DFT-PBEsol run on monoclinic Al₃PAsSb (space group Cm, monoclinic) finished: cell volume per atom = 24.0 Å^3/atom
DFT (LDA) run on corundum V2O3 (space group R-3c) finished: magnetic moment per atom = 0.32 μB per atom
r2SCAN+D3(BJ)-ATM run on monoclinic Mg₄HgZnO₆ (space group C2/m, monoclinic) finished: calculated smallest direct gap = 2.089 eV
DFT-HSE06 run on orthorhombic Cs₃ClBr₂ (space group Immm, orthorhombic) finished: cell volume per atom = 47.6 Å^3/atom
DFT-r2SCAN run on monoclinic Ag₂ZnSiS₄ (space group Pc, monoclinic), uniaxially strained by -3% along [001] finished: lowest optical phonon frequency at Γ (imaginary shown as negative) = 33.83 cm-1
GW (G₀W₀@r2SCAN) run on HP3-SiS₂, (001)-plane biaxial strain: -1.6% finished: calculated smallest direct gap = 4.743 eV
DFT-PBEsol run on orthorhombic MgCdZn₃O₅ (space group Imm2, orthorhombic) finished: cell volume per atom = 12.6 Å^3/atom
WC run on tetragonal BaMgRh₂N₂ (space group P4/mmm, tetragonal) finished: average DOS within approximately ±0.2 eV of the Fermi level = 0.419 states/eV per atom
HISS run on tetragonal TaCoAl₅ (space group P4/mmm, tetragonal) finished: K0 = 146 GPa
MACE-MPA-0+D3(BJ) (machine-learned potential) run on tetragonal LiH₄WNS₄ (space group I-4, tetragonal) (remark: without LO-TO splitting) finished: ω_max(Γ) = 3233 cm-1
DFT-PBEsol run on Pt8NiPd (space group P4/m), +1.6% biaxial strain in the (001) plane, other dimensions held (remark: without LO-TO splitting) finished: ω_max(Γ) = 190 cm-1
TASK run on hexagonal Ba₂Mg₂Sb₂O (space group P6₃/mmc, hexagonal) finished: CBM effective mass = 0.32 m₀
r2SCAN+D3(BJ)-ATM run on Sc2AgP2O (space group C2/m) finished: enthalpy of formation = -1.69 eV per atom
r2SCAN+D3(BJ)-ATM run on cubic ordered Mg₀.₇₅Zn₀.₂₅S (space group P-43m, cubic) finished: ε(0) = 6.7
DFT-PBEsol run on Zr2Ag (space group Immm) finished: enthalpy of formation = -0.12 eV per atom
DFT-HSE06 run on hexagonal WS₃ (space group P6/mmm, hexagonal) finished: calculated bandgap = 0.00 eV
HSE06+D3 run on monoclinic ZrS₃ (space group P2₁/m, monoclinic), uniaxially strained by -2% along [100] finished: calculated bandgap = 1.95 eV [expt.: unstrained ZrS3 (P21/m): band gap 1.91 eV]
GW (G₀W₀@HSE06) run on argutite (GeO₂), +2% strain along [001], no Poisson relaxation finished: calculated bandgap = 4.29 eV [expt.: unstrained GeO2 (rutile, P42/mnm): band gap 4.6 eV]
PET-OMAD-S+D3(BJ) (machine-learned potential) run on orthorhombic Ga₂AlNP₂ (space group Imm2, orthorhombic) finished: Debye temperature from elastic constants = 488.4 K
optB88-vdW run on orthorhombic HfZr₂TiN₂ (space group Amm2, orthorhombic) finished: average DOS within approximately ±0.4 eV of the Fermi level = 0.541 states/eV per atom
r2SCAN+D3(BJ) run on K2Li2SeTe (space group P4mm), -1.2% uniaxial strain along [110] finished: strain energy = 0.553 meV atom⁻¹, longitudinal stress in uniaxial tension (+) or compression (−) = -0.568 GPa
HISS run on monoclinic CoAgTe₄ (space group P2/m, monoclinic) finished: calculated bandgap = 0.00 eV
DFT-HSE06 run on MnAg8 (space group I4/mmm) (remark: not the ground state) finished: magnetic moment per atom = 0.53 μB per atom
HSE06+D3(BJ) run on trigonal TaReS₃Te (space group P3m1, trigonal) finished: elastic stiffness c33 = 117.7 GPa, elastic stiffness c44 = 28.37 GPa, Poisson's ratio from the Hill-averaged bulk and shear moduli = 0.229